Calculated properties

At the DFT-r2SCAN level, the (11-20) surface of hcp Re [P63/mmc] (9.7 Å film) shows a vacuum work function of 4.44 eV. In experiments on it, the work function is 5.08 eV (single crystal, (11-20) face, clean surface, field emission). According to DFT-PBE, the (100) face of D023 HfAl₃ (10.0 Å slab) has a vacuum work function of 4.26 eV. According to DFT-PBE, a (100) film of Ta₃Ga₂ (~10 Å thick, outermost Ga replaced by Cd) has a vacuum work function of 3.91 eV. At the optB88-vdW level, a (110) film of LaSe (~8 Å thick, outermost La replaced by Pb) shows a vacuum work function of 3.71 eV. At the DFT-PBE level, the (110) surface of SrHfZn2 [P4/mmm] (9.8 Å film) shows a vacuum work function of 2.81 eV. At the vdW-DF2 level, the (101̄0) face of HfN [P6₃/mmc] (8.2 Å slab) shows a vacuum work function of 3.43 eV. Measurements on HfN (Fm-3m) find a work function of 3.7 eV. At the PW91 level, the (11-20) surface of HfWC [P3m1] (6.2 Å film) shows a vacuum work function of 3.01 eV. At the DFT-PBEsol level, the (100) surface of Li3AlGa2O6 [C2/m] (8.4 Å film) shows a vacuum work function of 5.24 eV. According to DFT-PBE, the (10-10) surface of Zr2TiN3 [P-3m1] (8.2 Å film) has a vacuum work function of 3.05 eV. At the DFT-r2SCAN level, a (0001) film of Ru (thickness: approx. 9 Å) shows a vacuum work function of 5.00 eV. At the PW91 level, the (110) face of PtSn₄ [Ccce] (8.5 Å slab) shows a vacuum work function of 4.16 eV. Measurements on PtSn4 (orthorhombic PtSn4, Ccce) find a work function of 4.7 eV (film, (010) face, photoemission secondary electron cut-off). According to vdW-DF-cx, the (100) face of HfTiSi₂ [Pmn2₁] (7.4 Å slab) has a vacuum work function of 3.60 eV.